Simulation summary

crystal  symmetry  case  observed  theory  result
Ge2TeI2  No. 166  -  -  r²SCAN+D4  total magnetic moment per atom 0.00 μB/atom
Ba2NiH6  No. 12  -  -  DFT-r2SCAN  ρ 4.23 g/cc; energy relative to the most stable decomposition products 40 meV per atom; cohesive energy Ec 3.00 eV per atom
Ba2PbTiO6  No. 225  temperature: 300  -  Boltzmann equation in PET-MAD, on a structure that the potential relaxed and DFT didn't  relative weight of the Wigner coherence term in κ_lat at 300 K (BTE with an ML interatomic potential) 14 %; relative contribution of four-phonon processes to the scattering of heat-carrying modes at 300 K, from the Boltzmann transport equation with a machine-learned potential 12 %; MFP below which phonons contribute 50% of κ_lat at 300 K (ML potential, BTE) 5.7 nm
ScTcB2  No. 109  -  -  DFT-r2SCAN  ρ 6.25 g/cc; energy relative to the most stable decomposition products 53 meV per atom; cohesive energy Ec 6.36 eV per atom
RuAsTe  No. 14  -  -  DFT-r2SCAN  volume per atom 19.9 Å³/atom
indium selenobromide  No. 160  -  -  DFT-HSE06  computed E_gap 2.34 eV
Nb2Ga7C  No. 166  -  -  DFT-PBEsol  total magnetic moment per atom 0.00 μB/atom
lithium borofluoride  No. 173  -  LiBF4 (P3121): formation enthalpy = -1838.4 kJ/mol, or -3.1756 eV/atom (298 K)  r²SCAN+rVV10  ΔEf -3.17 eV per atom
Nb5Pd4P4  No. 87  -  -  r²SCAN+rVV10  ρ 8.70 g/cc; energy relative to the most stable decomposition products 13 meV per atom; cohesive energy Ec 5.90 eV per atom; density of states at the Fermi energy 0.41 per eV per atom
Rb2Sn2O3  No. 166  -  -  DFT-r2SCAN  highest hole effective mass in any crystal direction 0.37 m_0; energy separation between the highest and second-highest valence bands at the VBM k-point 2.28 eV; minimum CB to CB+1 separation ΔE_min around the CBM 0.00 eV; minimum energy spacing between the highest and second-highest valence bands near the band edge 2.18 eV; average effective mass of the heavier carrier 0.47 m_0
Hg9Se  R-3m  -  -  r²SCAN+rVV10  volume per atom 25.4 Å³/atom
Dy5ZrS8  No. 71  -  -  DFT-PBEsol  ΔEf -2.06 eV per atom
RbAuO2  No. 63  -  -  DFT-r2SCAN  ΔEf -0.89 eV per atom
LaRu2Si2  No. 139  -  -  a learned potential, at 300 K with vibrations, on a structure that the potential relaxed and DFT didn't  MLIP atomic volume at 300 K with phonon contributions 17.62 Å³/atom
KIn2F7  No. 65  -  KIn2F7 (P21/m): volume = 14.44 Å³/atom (diffraction)  DFT-r2SCAN  volume per atom 15.0 Å³/atom
NaAsS2  No. 15  -  -  DFT-PBEsol  ΔEf -0.61 eV per atom
Tl2MgHfSe4  No. 15  -  -  r²SCAN+rVV10  average effective mass of the heavier carrier 0.82 m_0
LiBi  P4/mmm  -  -  DFT-r2SCAN  intermediate principal plasma energy normalized to the largest 1
LiBiS2  Pnma  -  -  DFT-r2SCAN  ρ 4.90 g/cc; energy relative to the most stable decomposition products 12 meV per atom; cohesive energy Ec 3.28 eV per atom
Na2NiIrH6  No. 225  -  -  DFT-r2SCAN  volume per atom 8.4 Å³/atom
Na7Lu3Ti2O12  No. 3  -  -  DFT-HSE06  total magnetic moment per atom 0.00 μB/atom
Na2TiO3  No. 12  -  -  evGW0 from r²SCAN  minimum direct band gap (evGW0) 6.18 eV
Cu3VTe2S2  No. 35  temperature: 300  -  Boltzmann equation in PET-OMat, on a structure that the potential relaxed and DFT didn't  average κL at 300 K (MLIP, BTE) 6.88 W/m-K; largest principal value of the lattice thermal conductivity tensor at 300 K (machine learning interatomic potential, phonon BTE) 7.37 W/m-K; lattice contribution to the thermal conductivity at 300 K, minimized over direction (Boltzmann equation, ML interatomic potential) 6.25 W/m-K; highest-to-lowest directional ratio of lattice thermal conductivity κl at 300 K obtained by solving the BTE with a machine learning potential (MLP) 1.18; isotropic average of κl at 300 K in the absence of isotopic disorder (MLFF-based Boltzmann transport calculation) 7.03 W/m-K; mean ratio of phonon linewidth to phonon frequency at 300 K from the Boltzmann equation with MLIP force constants 1.7 %
Ba2PI  No. 164  -  -  r²SCAN+rVV10  volume per atom 39.6 Å³/atom
SrCd(TeO3)2  No. 1  -  -  DFT-r2SCAN  ρ 5.72 g/cc; energy relative to the most stable decomposition products 77 meV per atom; cohesive energy Ec 4.05 eV per atom
LuFe2B2  No. 139  nonmagnetic calculation  -  DFT-r2SCAN  bulk modulus B0 117 GPa
K2Be(CN2)2  No. 122  -  -  DFT-r2SCAN  volume per atom 15.1 Å³/atom
sulvanite-type copper tantalum selenide  -  -  band gap = 2.35 eV  DFT-HSE06  computed E_gap 2.47 eV
ThPd2B2C  No. 139  -  superconducting temperature = 14.5 K (LuNi2B2C type)  anisotropic Eliashberg theory in PBEsol  superconducting transition temperature from anisotropic Eliashberg theory 12.0 K
PbMoO4  I41/amd  -  -  DFT-r2SCAN  total magnetic moment per atom 0.00 μB/atom
Cs2TlI3  No. 164  -  -  DFT-r2SCAN  ΔEf -1.41 eV per atom
KAgO2  No. 63  -  -  r²SCAN+rVV10  total magnetic moment per atom 0.00 μB/atom